DFT results

We ran LDA on Ba4PbZr5O15 (Cmmm, No. 65) and found that its calculated smallest valence-to-conduction band gap at the same k-point is 3.263 eV.
When HfTiO4 (P-4m2, No. 115) is calculated with revPBE+U, the calculated smallest valence-to-conduction band gap at the same k-point is 3.082 eV.
In experiments on unstrained BAs (zinc blende, F-43m), the smallest direct gap is 4.12 eV (300 K, spectroscopic ellipsometry). When cubic BAs ((001) plane strained biaxially by +0.5%) is calculated with GW (G0W0@PBE), the calculated smallest valence-to-conduction band gap at the same k-point is 3.980 eV.
We ran GW (G0W0@PBE) on Y2InGaO6 (R3) (on the lattice of Sc2InGaO6) and found that its calculated smallest valence-to-conduction band gap at the same k-point is 5.364 eV.
When unstrained CdZnSe2 (alloy, F-43m) is measured, the band gap is 2.1 eV (experimental value quoted from Adachi's 2009 compilation). When CdZnSe2 (Pmc21, No. 26) (same cell size and shape as CdZnS2) is calculated with PBE+D3(BJ), the calculated smallest valence-to-conduction band gap at the same k-point is 1.155 eV.
When MgZnO2 (alloy, P63mc) is measured, the band gap is 4.5 eV (film). We ran GLLB-SC on MgZnO2 (Cm) (-2% uniaxial strain along [100]) and found that its calculated smallest valence-to-conduction band gap at the same k-point is 4.257 eV.
We ran GW (G0W0@PBE) on rock-salt CsF and found that its calculated smallest valence-to-conduction band gap at the same k-point is 8.614 eV.
We ran HSE06@PBE on ZnCdTe2 (P3m1) (-2.25% uniaxial strain along [11-20]) and found that its calculated smallest valence-to-conduction band gap at the same k-point is 1.253 eV.